DFT results

Li2TaNbO6 (R-3) ((0001) biaxial strain, ε = +2%) was studied in DFT (PBEsol), where its hole mass (harmonic mean over directions) equals 1.897 m_e. Within DFT (PBE), TaNbAsP (Imm2) (-1% uniaxial strain along [100]) is found to have a density of states within about 0.2 eV of the Fermi level of 0.150 states/eV per atom, a mean Fermi velocity of 3.385 10⁵ m/s, an energy relative to the unstrained cell of 1.245 meV/atom and a uniaxial stress, positive in tension of -2.294 GPa. Within DFT (PBEsol), GeSi2O6 (C222) (at 12 GPa) (remark: doubtful) is found to have a hole mass (harmonic mean over directions) of 2.156 m_e. CdPbO2 (P4mm) was studied in DFT-LDA (remark: doubtful: it includes the strain energy of another functional's geometry), where its formation energy equals -1.06 eV per atom. tungsten trisulphide (WS3) (P6/mmm) was studied in DFT-LDA, where its density of states within about 0.4 eV of the Fermi level equals 0.564 states/eV per atom. Within r2SCAN meta-GGA, Ba2TiVO6 (P4/mmm) is found to have a lattice constant a of 3.960 Å, a lattice constant c of 7.969 Å, a density of 6.239 g/cm³, a mean distance to the nearest neighbour of 2.141 Å, a shortest distance from V to its first shell of neighbours of 1.970 Å and a longest distance from V to its first shell of neighbours of 1.980 Å. Within MS2, an ultrathin sheet of InSbSe3 (remark: doubtful) is found to have an ionization potential of 5.36 eV. Li2Nb4O11 (C2/m) (under an applied pressure of 9 GPa) was studied in rev-vdW-DF2 (remark: doubtful), where its hole mass (harmonic mean over directions) equals 1.844 m_e. HfTiSi2O8 (I-4m2) ((001) biaxial strain, ε = +2.4%) was studied in DFT (PBE), where its volume equals 10.8 Å³ per atom. Within GFN1-xTB (tight binding), Ga3PAs2 (Imm2) is found to have a volume of 23.5 Å³ per atom. Ni4B3 (C2/c) was studied in DFT (PBEsol), where its volume equals 8.3 Å³ per atom. In experiments on Ni4B3 (C2/c), the volume is 8.52 Å³/atom (diffraction). LaF3 (Pnma) (+1% uniaxial strain along [100]) was studied in r2SCAN+D3(BJ), where its volume equals 14.2 Å³ per atom. Experimentally, unstrained LaF3 (P-3c1) has a volume of 13.69 Å³/atom (diffraction). CaCd2ZnO4 (P3m1) was studied in SevenNet-l3i5 (machine-learned potential), where its elastic constant C44 equals 17.37 GPa. Within PET-OMAD-S (machine-learned potential), 6H-ZnS (P63mc) (started as P63mc (form 2)) is found to have an energy relative to the P63mc (form 1) structure of -0.35 meV/atom. Within DFT (PBEsol), CsAlSiO4 (Pna21) is found to have a formation energy of -2.86 eV per atom. MgZnO2 (R3m) ((10-10) biaxial strain, ε = -1.5%) was studied in DFT (PBEsol), where its volume equals 11.7 Å³ per atom.